Calculated properties

According to DFT (r2SCAN), BaLu2PdO5 in P4/mbm has a volume of 13 Å³/atom. When GdBO3 (C2/c) is measured, the saturation moment per atom is 1.32 μB (powder, 2 K, magnetisation saturated in 9 T). At the DFT (r2SCAN) level, gadolinium borate in P21/m shows a net moment of 0.0 μB/atom. In experiments on LiH (Fm-3m), the volume is 8.16 Å³/atom (diffraction). At the DFT-PBEsol level, NaCl-type lithium hydride shows a volume of 8 Å³/atom. At the DFT (r2SCAN) level, Na4IrO4 in I4/m shows an energy of formation of -1.4 eV/atom. At the DFT (r2SCAN) level, BaZn(CO3)2 in P63/m shows an energy of formation of -2.0 eV/atom. At the hybrid DFT (HSE06) level, Tl3NbTe4 in I-43m shows a calculated band gap of 1.8 eV. According to r2SCAN+rVV10, BiCrCl6 in R3 has a largest atomic moment of 2.68 μB, a magnetisation of 0.00 T and a lead of parallel spins over the best other order of -1 meV per magnetic atom. At the hybrid DFT (HSE06) level, BaZnSbF in P4/nmm shows a calculated least direct gap of 0.13 eV.